First-principles data

[rev-vdW-DF2] SnInCu (space group I4mm): N(E) within ~0.2 eV of EF = 0.454 states/eV per atom
[HSE06 hybrid DFT] Sc₂Ge₂Te₅ (space group P3̄m1), -1.2% (0001) biaxial strain: theoretical VBM–CBM gap = 0.9 eV
[DFT (PBEsol)] Ge₅Si₇ (space group Cm), -0.5% (001) biaxial strain: lattice parameter a = 20.31 angstrom, b = 3.903 angstrom, unit-cell parameter c = 6.790 angstrom, volumetric mass density = 3.672 g/cm³, mean distance to the closest neighbouring atom = 2.372 angstrom, minimum first-shell distance around Ge = 2.392 angstrom
[DFT-LDA] V₄Sn₂C₃Ge₃ (space group P3m1): V/N = 16 Å3/atom
[DFT (PBEsol)] Fe2AsCl, sheet: lattice parameter a = 3.394 angstrom, mean distance to the closest neighbouring atom = 2.404 angstrom, geometric thickness (center to center of the outermost atoms) = 3.416 angstrom
[r2SCAN meta-GGA] CrInO₃ (space group R3c) (remark: doubtful: it includes the strain energy of another functional's geometry): E_form = -2.1 eV atom⁻¹
[DFT-LDA] TaK₂SbO₆ (space group P4/mmm) (remark: doubtful: it includes the strain energy of another functional's geometry): E_form = -2.4 eV atom⁻¹
[MACE-MPA-0 (machine-learned potential)] Al₃In₃Au₂Co₂ (space group Pm): frequency of the lowest Γ-point optical mode (negative values denote imaginary frequencies) = 43.03 cm⁻¹
[DFT (PBEsol)] GeSiO₄ (space group P2₁), -1% (001) biaxial strain (remark: without LO-TO splitting): highest Γ-point phonon frequency = 1132 cm⁻¹
[r2SCAN meta-GGA] CsRbVF6 (space group Cmcm): maximum local spin moment = 0.960 μB
[PET-OMat-S (machine-learned potential)] Na₃BN₂ (space group P2₁/c), +0.8% (100) biaxial strain: strain-induced change in total energy = 0.462 meV atom⁻¹, mean in-plane stress σ∥ (positive = tensile) = 0.637 GPa
[r2SCAN meta-GGA] CsCl-type RbBr, +0.75% uniaxial deformation along [110]: V/N = 35 Å3/atom [observed: unstrained RbBr (Fm-3m): volume 40.65 Å³/atom (diffraction)]
[PET-MAD-S 1.6 (machine-learned potential)] PbZnS₂ (space group Pmmn): E_form = -0.6 eV atom⁻¹
[DFT (PBEsol)] Ta₂LiS₄, 2D form: N(E) within ~0.2 eV of EF = 0.350 states/eV per atom
[rev-vdW-DF2] SnHf₂GeO₈ (space group Cmmm), under biaxial strain of +1.5% in the (010) plane, other dimensions fixed: average electron effective mass = 0.32 m_e
[r2SCAN meta-GGA] Sc₂BiTiO₆ (space group R32): maximum local spin moment = 0.423 μB
[DFT (PBEsol)] C54-TiSi₂, +2% uniaxial deformation along [001]: distance from titanium to the furthest atom in its first coordination sphere = 2.758 angstrom, average strain perpendicular to the loading direction = -0.279 %
[PET-OMat-S (machine-learned potential)] NbTa₂N₃ (space group Pmc2₁), +1% (100) biaxial strain: V/N = 12 Å3/atom
[DFT-LDA] wurtzite CuH, +2% (101̄0) biaxial strain (remark: without LO-TO splitting): highest Γ-point phonon frequency = 1210 cm⁻¹
[GFN1-xTB (tight binding)] Ni₃CoSi₈ (space group Pm3̄m): V/N = 15 Å3/atom
[DFT (PBEsol)] ZnMgCaN₂ (space group P2/c): hole conductivity effective mass (directional harmonic mean) = 0.401 m_e
[PET-OMat-S (machine-learned potential)] Ga₂SbB₃N₆ (space group P3m1): V/N = 9 Å3/atom
[rev-vdW-DF2] ZrMoW₂S₈ (space group P6̄m2): E_form = -1.1 eV atom⁻¹
[DFT (PBE)] FeTm₂Ge₃ (space group Pnma): lattice parameter a = 6.154 angstrom, b = 4.311 angstrom, unit-cell parameter c = 17.08 angstrom